Calculated properties

1. manganese tetraboride (space group Immm), 120° spin-spiral state: HSE06 (remark: doubtful: it includes the strain energy of another functional's geometry) energy relative to the parallel start -19.24 meV per Mn atom
2. perfluoromethane phase II: G0W0+BSE binding energy of the lowest direct exciton 3.626 eV, energy of the lowest bright exciton 12.02 eV, refractive index at 589 nm with excitons 1.296
3. Mo$_2$IrCo$_5$ (space group Amm2): r2SCAN density of states within about 0.2 eV of the Fermi level 0.577 states/eV per atom, spin polarisation near the Fermi level 17.15 %, largest spin moment on one atom 1.144 μB
4. Pb2MnZnO2SeS (space group P3m1): SOGGA largest spin moment on one atom 4.271 μB
5. ordered GaAs$_{0.2}$Sb$_{0.8}$ (space group I$\bar{4}$): SevenNet-0+D3(BJ) (machine-learned potential) volume 27 Å³/atom
6. SnSSe (space group Ima2): PET-OMat-S+D3(BJ) (machine-learned potential) formation energy -0.3 eV/atom
7. Sn4Se3SC4N4F4 (space group Pm), +1.5% biaxial strain in the (001) plane: HSE06 calculated band gap 3.3 eV
8. TaW$_6$Co (space group P4/mmm): PBEsol lowest optical phonon at the zone centre (negative if imaginary) 110.3 cm⁻¹
9. FeBi$_3$O$_7$ (space group C222$_1$): rMS-RPBEl (remark: not the ground state) magnetic moment 0.3 μB/atom
10. KSrBi (space group P4/nmm): PET-OMAD-S+D3(BJ) (machine-learned potential) bulk modulus 16 GPa
11. Fe$_{10}$CoNi (space group P$\bar{1}$): r2SCAN density of states within about 0.4 eV of the Fermi level 0.475 states/eV per atom, spin polarisation near the Fermi level -46.11 %, largest spin moment on one atom 2.866 μB
12. TiNb2AlC3 (space group R3m): RPA@r²SCAN (remark: doubtful: it includes the strain energy of another functional's geometry) formation energy -0.4 eV/atom
13. PdAl$_2$ (space group Fm$\bar{3}$m), (110) biaxial strain, ε = -1.5%: HSE06 calculated band gap 0.0 eV
14. C$_2$H$_{12}$F$_6$N$_6$Ti (space group C2/m), 4 GPa: r²SCAN+D3(BJ) lattice constant c 5.374 Å, density 2.118 g/cm³, mean distance to the nearest neighbour 1.232 Å, longest distance from F to its first shell of neighbours 1.864 Å, change in volume -13.32 %
15. Mg$_2$CuScS$_4$ (space group I$\bar{4}$2m): PBEsol formation energy -1.3 eV/atom
16. CClN (space group I4mm), 4.5 GPa: BLYP+D3 volume 18 Å³/atom [experimental value: CClN (Pmmn) at ambient pressure: volume = 21.63 Å³/atom (diffraction)]